Relaxed structures from a DFT study of Pb on Ga's site in GaP (F-43m)

They can include metastable forms and reference structures, such as a clean host or a free molecule. Learned potentials proposed many of the starting structures, and made any amorphous part.

A periodic cell (Ga26P27Pb, net moment 1 μB), relaxed in DD-RSH-CAM with forces of up to 0.11 eV/Å left:
54
Lattice="-8.178 0 8.178 0 8.178 8.178 -8.178 8.178 0" pbc="T T T"
Ga -2.741 2.757 0.024
Pb -8.146 8.147 0.032
Ga -5.453 2.747 2.729
Ga -2.764 0.017 2.776
Ga -0.012 2.767 2.763
Ga -8.172 5.44 2.762
Ga -5.425 8.18 2.757
P -4.085 4.102 4.098
P -6.815 6.829 4.097
P -9.542 9.553 4.101
Ga -5.405 0.017 5.415
Ga -8.155 2.757 5.441
Ga -2.735 8.177 5.447
Ga -10.895 5.456 5.462
Ga -5.447 5.469 5.458
Ga -8.177 8.192 5.462
Ga -10.896 10.923 5.465
Ga -5.447 10.908 5.465
P -6.809 4.11 6.824
P -9.538 6.826 6.822
P -4.084 6.825 6.828
P -6.813 9.55 6.827
P -12.26 9.553 6.819
P -9.533 12.291 6.827
Ga -5.417 2.77 8.172
Ga -13.595 5.438 8.185
Ga -2.752 5.438 8.188
Ga -8.173 5.472 8.187
Ga -10.898 8.192 8.182
Ga -5.448 8.191 8.189
Ga -8.175 10.919 8.185
P -12.263 6.828 9.544
P -9.533 9.549 9.548
P -6.815 12.291 9.543
P -9.537 4.109 9.55
P -6.807 6.827 9.552
P -4.089 9.553 9.556
P -12.261 12.271 9.556
P -14.855 9.703 9.681
P -9.694 14.88 9.703
Ga -10.903 5.468 10.913
Ga -8.171 8.19 10.912
Ga -10.894 10.909 10.913
Ga -13.628 13.637 10.912
P -9.534 6.826 12.275
P -12.256 9.546 12.28
P -6.804 9.553 12.27
P -14.985 12.268 12.277
P -9.532 12.267 12.281
P -12.26 14.988 12.276
Ga -8.174 5.438 13.607
P -14.831 14.877 14.839
P -9.64 9.669 14.896
P -12.255 12.266 15.003

A periodic cell (Ga26P27Pb, charge +1), relaxed in HSE06:
54
Lattice="-8.178 0 8.178 0 8.178 8.178 -8.178 8.178 0" pbc="T T T"
Ga -2.777 2.759 0.024
Ga -5.437 5.415 0.043
Ga -5.449 2.707 2.743
Ga -2.73 5.431 2.732
Ga -2.763 0 2.765
Ga -0.025 2.755 2.775
Ga -8.149 5.415 2.758
Ga -5.422 8.128 2.772
P -4.097 4.08 4.098
P -6.822 6.802 4.112
P -9.547 9.526 4.096
Ga -5.431 0.002 5.43
Ga -8.168 2.758 5.417
Ga -0.041 5.414 5.436
Ga -2.775 8.13 5.418
Ga -2.743 2.709 5.451
Ga -5.462 5.433 5.466
Ga -10.907 5.452 5.464
Ga -8.188 8.173 5.466
Ga -5.469 10.893 5.467
P -6.83 4.076 6.832
P -9.55 6.81 6.824
P -4.106 6.803 6.825
P -12.277 9.527 6.825
P -6.825 9.532 6.826
P -9.555 12.239 6.817
Pb -8.193 0.042 8.179
Ga -5.421 2.754 8.172
Ga -2.756 5.415 8.155
Ga -8.186 5.457 8.185
Ga -10.908 8.173 8.185
Ga -5.466 8.173 8.187
Ga -8.187 10.892 8.186
P -9.539 4.077 9.541
P -12.262 6.801 9.55
P -6.823 6.81 9.549
P -9.548 9.531 9.547
P -4.093 9.525 9.547
P -6.815 12.237 9.556
P -12.263 12.269 9.557
P -9.625 14.884 9.634
P -14.876 9.635 9.677
Ga -5.465 5.451 10.906
Ga -8.186 8.173 10.905
Ga -10.905 10.893 10.903
P -9.548 6.802 12.263
P -12.277 9.543 12.273
P -6.824 9.526 12.276
P -14.992 12.269 12.286
P -9.558 12.27 12.262
P -12.276 14.971 12.276
P -9.681 9.646 14.867
P -14.919 14.884 14.921
P -12.288 12.271 14.991

A periodic cell (Ga26P27Pb, charge +1), relaxed in DD-RSH-CAM:
54
Lattice="-8.178 0 8.178 0 8.178 8.178 -8.178 8.178 0" pbc="T T T"
Ga -2.777 2.758 0.025
Ga -5.437 5.414 0.044
Ga -5.448 2.707 2.743
Ga -2.73 5.431 2.731
Ga -0.025 2.755 2.775
Ga -8.148 5.414 2.758
Ga -5.422 8.126 2.773
Ga -10.94 8.177 2.764
P -4.097 4.082 4.098
P -6.823 6.802 4.113
P -9.547 9.526 4.096
Ga -5.431 0.001 5.431
Ga -8.166 2.757 5.417
Ga -0.041 5.414 5.436
Ga -2.776 8.128 5.418
Ga -2.744 2.708 5.451
Ga -5.462 5.433 5.466
Ga -10.908 5.452 5.464
Ga -8.188 8.173 5.467
Ga -5.47 10.892 5.468
P -6.831 4.077 6.833
P -9.55 6.811 6.823
P -4.107 6.803 6.826
P -12.278 9.527 6.825
P -6.825 9.532 6.826
P -9.556 12.239 6.816
Pb -8.193 0.044 8.179
Ga -5.421 2.754 8.171
Ga -2.756 5.415 8.155
Ga -8.186 5.457 8.185
Ga -10.908 8.173 8.184
Ga -5.466 8.173 8.187
Ga -8.187 10.892 8.186
P -9.539 4.077 9.54
P -12.261 6.801 9.549
P -6.822 6.81 9.55
P -9.547 9.532 9.547
P -4.092 9.525 9.547
P -6.814 12.237 9.557
P -12.263 12.269 9.558
P -9.623 14.885 9.632
P -14.876 9.634 9.678
Ga -5.465 5.45 10.906
Ga -8.185 8.173 10.905
Ga -10.904 10.893 10.902
P -9.547 6.802 12.263
P -12.277 9.544 12.273
P -6.824 9.526 12.276
P -14.991 12.27 12.286
P -9.558 12.271 12.262
P -12.276 14.971 12.275
P -9.682 9.647 14.865
P -14.92 14.884 14.923
P -12.288 12.271 14.99
